Calculated properties

PBE gives BaCuRuAs2 (I-4m2) (uniaxially strained by +2% along [001]) a cell volume per atom of 21.7 A^3/atom.
PBEsol gives TaCrN2 (P3m1) (spins ferromagnetic) a cell volume per atom of 11.4 A^3/atom.
PBE+D3 gives Sn3As4 (P63/m) an electronic density of states near the Fermi level (within about 0.4 eV) of 0.292 states/eV per atom.
PBEsol gives Li2Ag3F6 (C2/m) an enthalpy of formation of -1.72 eV/atom.
MACE-MPA-0 (machine-learned potential) predicts that α-AgSbS2 (C2/c) (uniaxially strained by -1.5% along [001]) has a cell volume per atom of 24.7 A^3/atom. Measurements on unstrained AgSbS2 (C2/c) find a volume of 23.17 Å³/atom (diffraction).
LDA predicts that MgHgSe2 (P-4m2) has an enthalpy of formation of -0.70 eV/atom.
PBE predicts that BaYAs (I4/mmm) ((110) plane strained biaxially by -2%) has a cell volume per atom of 28.3 A^3/atom.
SCAN gives TaW3Mo2N6 (P3m1) ((0001) plane strained biaxially by +1.6%) an electronic density of states near the Fermi level (within about 0.4 eV) of 0.500 states/eV per atom.
PBE gives a 2D sheet of ZrSSe (fixed PtSSe cell) an E_vac − E_CBM of 5.22 eV.
PBEsol gives AgBSi (P63/mmc) (at 2.5 gigapascals) a relative change in volume ΔV/V0 of -2.136 %.
optB86b-vdW predicts that TiRu2Al (P4/mmm) (remark: doubtful: it includes the strain energy of another functional's geometry) has an enthalpy of formation of -0.74 eV/atom.
rSCAN predicts that V3Ge (P63/mmc) has an electronic density of states near the Fermi level (within about 0.2 eV) of 0.843 states/eV per atom, a DOS spin polarization near EF of -28.15 % and a maximum spin magnetic moment on a single atom of 0.325 μ_B.